- Sc3ZnN in Cmcm: GGA-PBEsol V/N 16.5 A^3/atom
- CdZn4SeS3Te in C2: SevenNet-l3i5 (machine-learned potential) V/N 23.7 A^3/atom
- Bi2As2Se3O4 in Amm2: GGA-PBEsol V/N 17.6 A^3/atom
- WAlO4 in Cmmm: r2SCAN meta-GGA V/N 9.9 A^3/atom [experiment: WAlO4 (C2/m): volume = 9.78 Å³/atom (diffraction)]
- KNa2CrO4 in I-42m: r2SCAN meta-GGA V/N 14.7 A^3/atom
- PdAg8 in I4/mmm: r2SCAN meta-GGA V/N 17.0 A^3/atom
- NiPtSi2 in Pmn21: GGA-PBEsol V/N 13.4 A^3/atom
- HfCoSi in Pnma: r2SCAN meta-GGA V/N 14.2 A^3/atom